## CrS2 (Pa-3)
LDA results
density of electronic states g(E) within roughly 0.4 eV on either side of the Fermi level: 0.354 states/eV per atom
spin polarization around the Fermi energy: -76.24 %
largest atomic spin magnetic moment: 2.126 μ_B

## K6TiV2F18 (P-3m1)
PBE+U results
largest atomic spin magnetic moment: 0.980 μ_B

## K4InBrCl4 (Cm)
HSE06 results
calculated energy band gap: 4.0 eV

## TiHfZrTaSe₈ (Cm, monoclinic), at 1 GPa
optB88-vdW results
density of electronic states g(E) within roughly 0.4 eV on either side of the Fermi level: 0.376 states/eV per atom

## C7H7FO4 (P-1)
DD-PBE0 results
calculated lowest direct band-gap energy E_dir: 5.771 eV

## Sn₂C₇Si (Cm, monoclinic)
PBEsol results
density of electronic states g(E) within roughly 0.2 eV on either side of the Fermi level: 0.058 states/eV per atom

## BaIn₂O₄ (I4/mmm, tetragonal), on the lattice of SrIn2O4
SCAN results
hole eff. mass (directional harmonic avg.): 1.370 m_0

## PdTe (F-43m, cubic)
PET-OMAD-S (machine-learned potential) results
Debye temperature from elastic constants: 97.11 K
expt.: PdTe (NiAs-type hexagonal, P63/mmc): Debye temperature 213 K (single crystal, calorimetric, low-temperature specific heat)

## LiAgTlAlS₄ (I-4, tetragonal)
PBEsol results
remark: doubtful
hole eff. mass (directional harmonic avg.): 0.785 m_0

## SrMnAl₃ (Pm-3m, cubic)
r2SCAN results
V/N: 20 Å3/atom

## CuAgAl₂Te₄ (P1, triclinic), +3% biaxial strain in the (001) plane
SevenNet-0 (machine-learned potential) results
energy relative to the unstrained structure: 10.24 meV atom⁻¹
average in-plane stress (tensile positive): 1.833 GPa

## ZrSnSe4 (P2/m)
optPBE-vdW results
remark: doubtful: it includes the strain energy of another functional's geometry
ΔHf: -0.8 eV atom⁻¹

## CaV₃O₈ (C2/m, monoclinic)
r2SCAN results
ΔHf: -2.8 eV atom⁻¹

## KZnP (P-6m2, hexagonal)
r2SCAN+D3(BJ)+SOC results
ΔHf: -0.6 eV atom⁻¹

## NiGe (P6₃/mmc, hexagonal)
SCAN+rVV10 results
density of electronic states g(E) within roughly 0.2 eV on either side of the Fermi level: 0.445 states/eV per atom
average Fermi velocity: 7.188 10⁵ m/s
total energy with respect to the P213 structure: -132.6 meV atom⁻¹

## Co₂CuAl₃ (P4/mmm, tetragonal), +0.75% biaxial strain in the (100) plane
r2SCAN results
lattice constant c: 8.927 Å
volumetric mass density: 6.107 g/cc
average nearest-neighbour interatomic distance: 2.471 Å
distance from cobalt to the closest atom in its first coordination shell: 2.448 Å
longest Co–X distance (X = first-shell neighbor): 2.464 Å
εzz (z normal to the (100) plane): -0.599 %